Calculated properties

## thortveitite-type Mn2P2O7 (C2/m)
B3LYP results
computed least direct gap: 5.50 eV

## L21 Cu<sub>2</sub>MnAl
r2SCAN+D4 results
energy of formation: -0.2 eV per atom

## MoSi2-type Hf2Cu (I4/mmm)
r2SCAN-L results
lattice constant a: 3.169 Å
lattice constant c: 11.165 Å
expt.: a = 3.17, c = 11.133 Å (MoSi2 type)

## double perovskite Ba2CoWO6
LDA results
energy of formation: -2.6 eV per atom

## M-type hexaferrite PbFe<sub>12</sub>O<sub>19</sub>
r2SCAN+rVV10 results
cohesive energy: 5.32 eV per atom

## zircon-type LuPO4 (I41/amd)
r²SCAN results
energy of formation: -3.3 eV per atom
expt.: formation enthalpy = -1956 kJ/mol (powder, 298.15 K, oxide-melt solution calorimetry)

## rock-salt SrSe (Fm-3m)
optB86b-vdW results
lattice constant a: 6.239 Å
expt.: a = 6.24 Å (NaCl type)

## TlPbI<sub>3</sub> (Cmcm, #63), on the r2SCAN+rVV10 structure
r2SCAN0 results
computed least direct gap: 3.69 eV
expt.: band gap = 2.23 eV (powder, 295 K, diffuse reflectance)